Computed values

| Formula | Space group | Case | Theory | Remark | top zone-centre optical mode [cm⁻¹] | expt. |
|---|---|---|---|---|---|---|
| Mg3Cu2In | P4/mmm, No. 123 | +1.5% (001) biaxial strain | HSE12 | doubtful: this method may have relaxed the cell to another structure than the given one; without LO-TO splitting | 263 | - |
| Rb2AuH5 | I4mm | +3.6% biaxial strain in the (001) plane, other dimensions held | HISS+SOC | without LO-TO splitting | 2144 | - |
| MoSbAs | C2/m, No. 12 | - | PBEsol | without LO-TO splitting | 268 | - |
| BiGa3S2Te4 | R3m, No. 160 | - | r²SCAN+D3(BJ) | without LO-TO splitting | 260 | - |
| K2ThGeSeS3 | Pm | - | PBEsol | without LO-TO splitting | 285 | - |
| Zn2Ge2P2SbAs | P1, No. 1 | +2.4% (001) biaxial strain | HSE06 | without LO-TO splitting | 367 | - |
| Co2SbAsS2 | P21 | - | r²SCAN | without LO-TO splitting | 394 | - |
| KIrS2 | P-3m1, No. 164 | - | r²SCAN | without LO-TO splitting | 347 | - |
| SrMnRuP2 | I-4m2 | - | PET-OMat-S (machine-learned potential) | not the ground state; without LO-TO splitting | 375 | - |
| Ga3Al3Sb5As | P3m1, No. 156 | - | PBEsol | without LO-TO splitting | 326 | - |
| Cs4ZnP2 | R-3m, No. 166 | +1.6% biaxial strain parallel to (0001), zero out-of-plane strain | r²SCAN | without LO-TO splitting | 410 | - |
| LaNbO4 (lanthanum niobate) | I41/a, No. 88 | +1.6% biaxial strain parallel to (001), zero out-of-plane strain | r²SCAN | without LO-TO splitting | 796 | unstrained LaNbO4 (monoclinic fergusonite, C2/c): highest zone-centre phonon 803.4 cm⁻¹ (powder, 300 K, Raman spectroscopy) |
| RuCu3 | Cmmm, No. 65 | - | PET-MAD-S 1.6 (machine-learned potential) | without LO-TO splitting | 258 | - |
| Ba2CuAgCd2S5 | Cm, No. 8 | +2.25% biaxial strain parallel to (001), zero out-of-plane strain | HSE06 | without LO-TO splitting | 292 | - |
| Ga2SbS4 | I4/m, No. 87 | - | PBEsol | without LO-TO splitting | 384 | - |
| Ca2ScTaO6 | P4/mmm, No. 123 | - | SOGGA | without LO-TO splitting | 886 | - |